Computed values

CaY2Te4 in No. 10 | r2SCAN+rVV10 | hole mass 6° off the a-axis 0.42 m_0 | b-axis hole mass mh,b 0.50 m_0 | hole effective mass mh* at 6° from the (001) normal 0.91 m_0
UPtAl in P-62m | r2SCAN | net magnetic moment μ 0.00 μB/atom [lab value: net moment = 0.46 μB/atom (at a low temperature, from the magnetisation, on a single crystal)]
Fe7Co4Ga in No. 2 | r2SCAN | plasma frequency ωp 5.38 eV | Fermi velocity vF (rms) 5.47 ×10⁵ m/s | resistivity–mean free path product (ρλ) 11.8 ×10⁻¹⁶ Ω m² | min. plasma freq. 5.23 eV | largest principal value of ωp 5.60 eV | resistivity × MFP along the best axis 10.9 ×10⁻¹⁶ Ω m²
ScPt7Si2 in I4/mmm | r2SCAN | lightness (L*) 79 | redness (a*) 0.00 | b* (CIELAB color) -1 | C* 2
Ag4Te2S in No. 12 | r2SCAN | minimum Ag–S interatomic distance 2.58 angstrom | minimum Ag–Te interatomic distance 2.85 angstrom
CsK4CuSb2 in R-3m | r2SCAN+rVV10 | mean Cs Bader volume 39.6 Å³ | mean K Bader volume 24.7 Å³ | mean Cu Bader volume 29.3 Å³ | mean Sb Bader volume 61.5 Å³
Y2RuGa in No. 123, 99Ru Mössbauer spectrum | r2SCAN | ruthenium isomer shift referenced to metallic ruthenium -0.14 mm/s | nuclear quadrupole coupling constant of ruthenium -0.12 mm/s | principal component of the electric field gradient at the ruthenium site -1.56 ×10²¹ V/m² | η of the EFG at Ru 0.00
RhBiSb in No. 14 | r2SCAN | minimum Rh–Sb interatomic distance 2.57 angstrom | minimum Rh–Bi interatomic distance 2.78 angstrom
Nb2V3Ge in No. 194 | r2SCAN | volume 15.0 Å3/atom
Ti2In2C in No. 166 | r2SCAN | calculated band gap Eg 0.00 eV
V2SeS3 in No. 12 | r2SCAN+rVV10 | G-modulus 20.6 GPa | tensile modulus 52.3 GPa | lateral contraction ratio ν 0.27 | ρ 4.06 g cm⁻³ | bulk modulus B 32.1 GPa | universal elastic anisotropy index 5.3
La2Pt2O7 in Fd-3m | r2SCAN | mean La Bader volume 17.4 Å³ | mean Pt Bader volume 13.4 Å³ | mean O Bader volume 12.1 Å³